First-principles data

- Au1 Cu2 Sn1 (Fm3̄m), keeping the Cu₂CoSn lattice: DFT-r2SCAN (remark: doubtful) average distance from each atom to its closest neighbor 2.608 Å, average of the 8 shortest interatomic distances from the Au site 2.608 Å
- Br3 Cs1 Pb1 (Amm2): DFT-PBEsol CBM effective mass 0.22 mₑ
- C (Fd-3m): rev-vdW-DF2 total-energy difference E − E_P63/mmc 42.54 meV atom⁻¹
- CuPt-ordered In₂AsSb: WC formation energy from the elements -0.11 eV/atom
- Co2 Mn3 Pt5 (P2/m), shear strain of +1.12% between the [001] and [010] directions: DFT-PBE magnetic moment 1.65 μB/atom
- L10 CuNi (P4/mmm): DFT-PBEsol lowest optical phonon frequency at Γ (imaginary shown as negative) 199.8 cm⁻¹
- Cr3 Mn2 O8 V1 (C2/m): PBE+U max. atomic spin moment m_s 4.570 μB
- C1 Ca1 N1 P1 (R3m): DFT-PBEsol computed band gap E_g 1.39 eV
- Be2 F6 Zn1 (C222), biaxially strained by +2.4% in the (001) plane: DFT-PBEsol computed band gap E_g 5.98 eV
- phi-AgIn₂: DFT-PBEsol a-axis length 6.809 Å, unit-cell parameter c 5.588 Å, calculated density 8.654 g cm⁻³, average distance from each atom to its closest neighbor 2.885 Å, distance from indium to the closest atom in its first coordination shell 2.931 Å, maximum distance from In to its first-shell neighbors 3.643 Å; vs experiment: a = 6.883, c = 5.615 Å (CuAl2 type)
- Co3 Ni2 Si10 (R3̄m), biaxially strained by -1.5% in the (112̄0) plane: PET-OMat-S (machine-learned potential) energy difference ΔE with respect to the unstrained lattice 4.670 meV atom⁻¹, half-trace of the in-plane stress tensor (compression negative) -4.086 GPa
- Lu₂CdS₄ thiospinel: HSE06@PBE computed band gap E_g 2.16 eV; vs experiment: band gap = 2.5 eV (powder, 300 K, optical)
- Al1 Ga2 P3 (I4̄m2), biaxially strained by +1.5% in the (001) plane: HSE06@PBE computed band gap E_g 2.08 eV
- O2 Ti1 (P3₂21), -1.6% [11̄00] uniaxial strain: GFN1-xTB (tight binding) hole eff. mass (directional harmonic avg.) 2.649 mₑ, energy difference ΔE with respect to the unstrained lattice 0.629 meV atom⁻¹, uniaxial stress σ (positive in tension) -0.724 GPa; vs experiment: unstrained O2 Ti1 (anatase, I41/amd): hole mass = 0.8 m_e
- MgSiO3 (Pbcn): HSE06@PBE computed band gap E_g 6.77 eV; vs experiment: MgSiO3 (enstatite, Pbca): band gap = 8.8 eV (300 K, normal-incidence specular reflectance)
- rock salt ScBi (Fm3̄m), under uniaxial strain of +1% in the [111] direction, other dimensions fixed: DFT-PBEsol lowest optical phonon frequency at Γ (imaginary shown as negative) 192.7 cm⁻¹
- Hg5 S2 Te3 (I4/mmm): PET-OMAD-S (machine-learned potential) formation energy from the elements -0.03 eV/atom
- L10 AgSbTe₂: MACE-MPA-0 (machine-learned potential) formation energy from the elements -0.07 eV/atom; vs experiment: AgSbTe2 (Fm-3m): formation enthalpy = -44.5 kJ/mol (298 K, EMF)
- Hg2 Mg1 S1 Te2 (Imm2): RPBE+D3 (remark: doubtful: it includes the strain energy of another functional's geometry) formation energy from the elements -0.37 eV/atom
- Cd1 Se1 (Fm3̄m): PBE+D3(BJ) V/N 22.7 Å³/atom; vs experiment: Cd1 Se1 (P63mc): volume = 28.05 Å³/atom (diffraction)
- C1 Ge2 Mn2 Pr1 (P4/mmm): DFT-PBE V/N 14.4 Å³/atom
- Ga1 In1 N2 (P3m1), +2.4% (0001) biaxial strain, out-of-plane dimension fixed: DFT-PBEsol (remark: doubtful: the gap is so narrow that the bands may be inverted) CBM effective mass 0.04 mₑ
- CaGe2SiS5 (Cm): MACE-MPA-0 (machine-learned potential) V/N 22.0 Å³/atom
- Mo1 Re1 S4 (P6̄m2), at 6 GPa: r2SCAN+rVV10 a-axis length 3.126 Å, unit-cell parameter c 11.60 Å, calculated density 6.941 g cm⁻³, average distance from each atom to its closest neighbor 2.384 Å, average of the 6 shortest interatomic distances from the Mo site 2.387 Å
- O6 Ti1 Zr2 (P3̄m1): DFT-r2SCAN computed min. direct gap 2.407 eV
- Ge1 Ni1 Pd1 Si1 (Pmn2₁), shear strain of +2.25% between the [100] and [010] directions: DFT-PBE near-Fermi-level density of states (DOS, window half-width ≈ 0.2 eV) 0.280 states/eV per atom, energy difference ΔE with respect to the unstrained lattice 1.868 meV atom⁻¹, shear stress component 1.857 GPa
- BiGe2GaSe5 (P3m1): rVV10 calculated density 6.012 g cm⁻³, average distance from each atom to its closest neighbor 2.795 Å, a-axis length 4.034 Å, unit-cell parameter c 16.05 Å, average of the 6 shortest interatomic distances from the Bi site 2.998 Å
- C2 Hf1 Si1 (R3m): TPSS computed min. direct gap 1.259 eV
- Mg2Ni2Sn (P4/mbm): SevenNet-0 (machine-learned potential) (remark: without LO-TO splitting) maximum zone-center phonon frequency (no LO-TO splitting) 263 cm⁻¹
- CsCl-type RbI: DFT (LDA) computed min. direct gap 3.728 eV; vs experiment: RbI (Fm-3m): band gap = 6.37 eV
- Al2 Co3 Pt3 (Fmmm), in the ferromagnetic phase: DFT-PBEsol magnetic moment 0.59 μB/atom
- Ge1 Hf1 O8 Si1 Ti1 (I4̄m2), at 5 GPa: PET-MAD-S 1.6 (machine-learned potential) V/N 10.6 Å³/atom